Calculated properties

Q: What does GGA-PBEsol give for Nd2O3 in P-3m1, #164?
A: The largest single-site spin moment (m_max) is 2.828 μB.
As measured, it has an ordered moment of 1.87 μB (trigonal A-type, ceramic, for Nd, 0.28 K, neutron powder diffraction).

Q: What does HSE give for K2FeRuO6 in R3m, #160 (-1% uniaxial deformation along [0001])?
A: The largest single-site spin moment (m_max) is 1.904 μB.

Task: estimate the HSE12s+SOC result for CH4N2O in P2_12_12, #18.
Answer: effective mass of electrons 0.87 mₑ

Q: What does r²SCAN give for InCuO in P2_1/m, #11 (P = 4.5 GPa)?
A: The unit cell dimension a is 6.048 Å, the unit-cell parameter b is 5.529 Å, the c-axis length is 6.150 Å, the mass density is 6.836 g/cm^3, the mean nearest-neighbour distance is 1.987 Å and the d_min(Cu–first shell) is 1.829 Å.

Task: estimate the PBEsol+D3(BJ) result for MgZnSe2 in P-6m2 (remark: doubtful: the gap is so narrow that the bands may be crossed or inverted).
Answer: theoretical E_g^dir 0.066 eV

Task: estimate the r2SCAN+D3(BJ) result for 6R-TaSe2 in R3m (-1% uniaxial strain along [11-20]).
Answer: mean transverse strain ε_trans 0.202 %

Q: What does WC give for Pb3SSe2 in C2/m, #12 (ordered Immm structure) (remark: doubtful: it includes the strain energy of another functional's geometry)?
A: The total-energy difference E − E(ordered C2/c) is 0.104 meV atom⁻¹.

Task: estimate the HSE06+D3 result for C6H6N2O4S in Cc, #9 (+1.5% [001]/[010] shear strain) (remark: doubtful).
Answer: effective mass of electrons 4.68 mₑ

Q: What does HSE12s give for RbCuMnTe2 in I-4m2, #119 (-2.4% uniaxial deformation along [001])?
A: The total magnetic moment per atom is 1.0 μB/atom.

Task: estimate the r²SCAN result for RbSeO2F in P21/m (+1.6% biaxial strain in the (001) plane, other dimensions held).
Answer: effective mass of electrons 1.32 mₑ

Q: What does GGA-PBEsol give for RuCoPbO6 in P312, #149 (-0.75% uniaxial deformation along [0001])?
A: The electronic density of states near the Fermi level (within about 0.2 eV) is 0.424 states/eV per atom, the spin polarization near E_F is 40.04 %, the largest single-site spin moment (m_max) is 0.631 μB, the E(ε) − E(0) is 0.244 meV atom⁻¹ and the σ_uniaxial (tensile > 0) is -0.488 GPa.

Q: What does PET-MAD-S 1.6 (machine-learned potential) give for ZnTiH6 in Fm-3m (remark: doubtful: the cell is unstable against strain in DFT)?
A: The G_H is 27.22 GPa, the aggregate Young's modulus Y (VRH) is 69.79 GPa, the elastic stiffness coefficient c11 is 110.4 GPa, the elastic stiffness coefficient c12 is 24.86 GPa, the elastic stiffness coefficient c44 is 19.95 GPa and the ν (Hill average) is 0.282.

Task: estimate the r2SCAN-L result for Na2CuSnCl6 in R3, #146 (P = 1 GPa).
Answer: electronic density of states near the Fermi level (within about 0.2 eV) 0.213 states/eV per atom

Q: What does PBEsol+SOC give for LaNiO2 in P4/mmm, #123?
A: The electronic density of states near the Fermi level (within about 0.2 eV) is 0.323 states/eV per atom, the largest single-site spin moment (m_max) is 0.083 μB and the maximum magnitude of the site-projected orbital moment is 0.015 μB.

Task: estimate the r²SCAN result for Au4Si2TeSe5 in Cm, #8 (in the unit cell of Ag4Si2TeSe5).
Answer: mean nearest-neighbour distance 2.409 Å and average distance from the Au site to its 4 nearest neighbors 2.698 Å

Task: estimate the SevenNet-0 (machine-learned potential) result for CdGa4Sb4Se in Cm, #8.
Answer: G_H 14.82 GPa, aggregate Young's modulus Y (VRH) 39.59 GPa, ν (Hill average) 0.335, v_L (polycrystal) 3.362 km s⁻¹, v_t (polycrystal) 1.674 km s⁻¹ and θ_D from the mean sound velocity 179.9 K

Q: What does GGA-PBEsol give for alpha-NaSbS2 (initial structure: P-1)?
A: The relative energy vs. the C2/m polymorph is -10.75 meV atom⁻¹.

Task: estimate the GGA-PBEsol result for Pt2Ni2GeSi in P4mm.
Answer: lowest q = 0 optical phonon frequency ν_opt (minus sign if imaginary) 86.62 cm-1

Task: estimate the HSEsol result for anorpiment (As2S3) (P = 1 GPa).
Answer: theoretical band gap 2.4 eV
When As2S3 (amorphous) at ambient pressure is measured, the optical gap is 2.34 eV (optical absorption).

Q: What does GGA-PBEsol give for BaFeCoO6 in P312, #149 (P = 1.5 GPa)?
A: The G_H is 40.89 GPa, the aggregate Young's modulus Y (VRH) is 109.3 GPa, the elastic stiffness coefficient c11 is 202.1 GPa, the elastic stiffness coefficient c12 is 98.72 GPa, the elastic stiffness coefficient c13 is 72.89 GPa and the elastic stiffness coefficient c33 is 136.7 GPa.

Q: What does GGA-PBEsol give for SrCu2O2 in I4_1/amd, #141 (under biaxial strain of +2% in the (100) plane)?
A: The V/N is 15 Å³/atom.

Q: What does vdW-DF2 give for Cu3NbSe4 in I-42m, #121?
A: The E_form is -0.4 eV/atom.

Q: What does rVV10 give for C4H9N5 in C2/c (-0.5% biaxial strain in the (001) plane)?
A: The effective mass of electrons is 4.04 mₑ.

Q: What does PET-OMat-S (machine-learned potential) give for NpAsS in P4/nmm, #129 (under biaxial strain of +0.5% in the (001) plane)?
A: The E(ε) − E(0) is 0.736 meV atom⁻¹ and the mean in-plane stress σ_∥ (positive = tensile) is 1.151 GPa.

Q: What does HSE06+D3(BJ) give for C2H6Se6 in P2_1/c, #14?
A: The theoretical E_g^dir is 1.048 eV and the hole eff. mass (directional harmonic avg.) is 1.700 mₑ.

Q: What does r2SCAN+rVV10 give for Ti3TaMn4 in Fmmm, #69?
A: The E_form is -0.1 eV/atom.

Task: estimate the GGA-PBEsol result for Pb4Cd4Se2Te3S3 in Pm, #6 (remark: doubtful).
Answer: effective mass of electrons 0.40 mₑ

Task: estimate the AM05 result for Co3CuInBi in P3m1.
Answer: total magnetic moment per atom 0.2 μB/atom

Q: What does GGA-PBEsol give for Li2SnGeS4 in Cm, #8 (under biaxial strain of -0.5% in the (100) plane)?
A: The V/N is 21 Å³/atom.

Task: estimate the HSE03 result for Hf3SnS5Se3 in P3m1, #156.
Answer: theoretical band gap 1.0 eV

Q: What does MEAM (force field) give for Pt2Mo-type VNi2 in Immm (+3.6% biaxial strain in the (001) plane, other dimensions held) (remark: doubtful: it relaxed to a cell whose proportions differ from the given one's by over 8%)?
A: The E(ε) − E(0) is 41.72 meV atom⁻¹ and the mean in-plane stress σ_∥ (positive = tensile) is 14.00 GPa.

Task: estimate the OFR2 result for In2AgSb in Amm2, #38.
Answer: mean Fermi velocity ⟨v_F⟩ 5.804 10⁵ m/s